First-principles data

When ThBiSb (space group #129) is calculated with r2SCAN+rVV10, the modulus of rigidity (G) is 36 GPa and the elastic modulus (E) is 93 GPa.
When the (021) surface of Sc6O5 (space group C2/m) is calculated with DFT-r2SCAN, the vacuum work function is 3.12 eV.
We ran DFT-PBEsol on Ca₂ReC₂ (space group #62) and found that its B0 is 69 GPa.
We ran DFT-PBEsol on Y₅Zr₆NbN₁₂ (112) (space group #123) and found that its vacuum work function is 2.18 eV.
When LaI₃ (space group #167) is calculated with DFT-r2SCAN, the modulus of rigidity (G) is 7 GPa and the elastic modulus (E) is 18 GPa.
We ran r2SCAN+U on Ag2CdNiO4 (space group P2/c) and found that its modulus of rigidity (G) is 31 GPa and its elastic modulus (E) is 85 GPa.
Experimentally, MnO2 (Pnma) has a density of 4.874 g/cm³ (ramsdellite, from unit cell). We ran r2SCAN+U on ramsdellite MnO2 (space group Pnma) and found that its mass density is 4.83 g cm⁻³ and its E_compound − E_competing phases is -67 meV per atom.
We ran DFT-r2SCAN on MgAl₂SiAs₄ (space group #31) and found that its B0 is 71 GPa.
We ran linear response in PBEsol on AuSbTe (space group P3m1) and found that its dimensionless e-ph coupling constant is 0.66.
When Ti₄B₂C₂O (space group #164) is calculated with DFT-r2SCAN, the ρ(300 K) is 14.3 micro-ohm cm.
In the lab, SnO2 (rutile, P42/mnm) shows a band gap of 3.8 eV (powder, UV-vis-NIR diffuse reflectance). We ran G0W0 with spin-orbit coupling on SnO2 (space group Pbcn) and found that its calculated Eg is 3.57 eV.
When Be6PN3 (space group Ia-3) is calculated with a fit to the RPA's screening (on r2SCAN's bands), the screening wavenumber is 1.38 Å⁻¹.
When AlH₂SICl₂ (space group #4) is calculated with r2SCAN+rVV10, the magnetic moment per atom is 0.00 μB per atom.
We ran DFT-PBEsol on MgHfNbN₃ (space group #44) and found that its modulus of rigidity (G) is 176 GPa and its elastic modulus (E) is 429 GPa.
When Ni₂GaAl₂ (space group #156) is calculated with DFT-r2SCAN, the magnetic moment per atom is 0.00 μB per atom.
When Zn₃Sn₂P₄Te (space group #119) (temperature: 300) is calculated with r2SCAN+rVV10, the c-axis lattice thermal conductivity at 300 K from the Boltzmann transport equation with r2SCAN is 11.00 W m⁻¹ K⁻¹ and the isotope effect P = κ_pure/κ_nat − 1 on the lattice thermal conductivity at 300 K in vdW-corrected r2SCAN is 10.5 %.
When CaZnBi₂ (space group #139) is calculated with the Boltzmann equation for a metal (r2SCAN, scaled by Ziman's formula, with PBEsol's spin-orbit correction), the electrical resistivity due to phonon scattering at 77 K in the Ziman approximation, using r2SCAN with any correction for spin-orbit interaction is 30.68 micro-ohm cm.
We ran r2SCAN+U on Cr₂TcO₆ (space group #136) and found that its atomic volume is 10.1 A^3/atom.
We ran DFT-r2SCAN on In₂Ga₃O₆N (space group #186) and found that its modulus of rigidity (G) is 85 GPa and its elastic modulus (E) is 222 GPa.
We ran r2SCAN+rVV10 on HgMo2Te4 (space group P-3m1) and found that its mass density is 8.01 g cm⁻³, its E_compound − E_competing phases is 21 meV per atom and its cohesive energy of the solid is 3.46 eV per atom.
When SrLa₂Si₆ON₁₀ (space group #100) is calculated with DFT-HSE06, the calculated Eg is 4.13 eV.
When half-Heusler LuNiSb (331) (space group #216) (non-spin-polarized) is calculated with DFT-r2SCAN (remark: may be polar), the surface energy γ is 1.62 J m⁻².
We ran r2SCANh on MgGa(CN₂)₂(OH) (space group #9) and found that its enthalpy of formation is -0.66 eV per atom.
When SrCdInSbO₆ (space group #146) is calculated with DFT-HSE06, the enthalpy of formation is -1.78 eV per atom.
When Ac2BiO2 (space group Cmce) (temperature: 300, bands: hse06, doping: 20) is calculated with Boltzmann transport with scattering in proportion to the density of states (r2SCAN's bands fitted to HSE06's, with spin-orbit coupling), the thermoelectric power for 10²⁰ electrons/cm³ at 300 K assuming a relaxation time inversely proportional to the density of states is -166 μV K⁻¹ and the thermoelectric power for 10²⁰ holes/cm³ at 300 K in the DOS scattering model is 156 μV K⁻¹.
We ran DFT-HSE06 on MgCd4O5 (space group C2/m) and found that its calculated Eg is 1.49 eV.
We ran phonons alone in r2SCAN, at 300 K on Rh₃Zn₂Al (space group #65) and found that its conduction-electron mean free path at 300 K calculated with r2SCAN plus any correction for spin-orbit interaction is 25.8 nm and its phonon-limited electrical resistivity at 300 K (r2SCAN, including any spin-orbit correction) is 4.13 micro-ohm cm.
We ran DFT-r2SCAN on BeB₂O₄ (space group #9) and found that its enthalpy of formation is -2.68 eV per atom.
When ErSiS (space group #156) is calculated with DFT-r2SCAN, the redness minus yellowness (a* − b*) is 18.
We ran r2SCAN+rVV10 on HfTe₄ (space group #124) and found that its B0 is 33 GPa.
When Na₄Cu₂TiSnO₈ (space group #2) is calculated with r2SCAN+U (remark: without LO-TO splitting), the highest optical phonon frequency at Γ is 612 cm-1.
We ran DFT-HSE06 on GeSiO₄ (space group #65) and found that its calculated direct gap Eg^dir is 5.29 eV.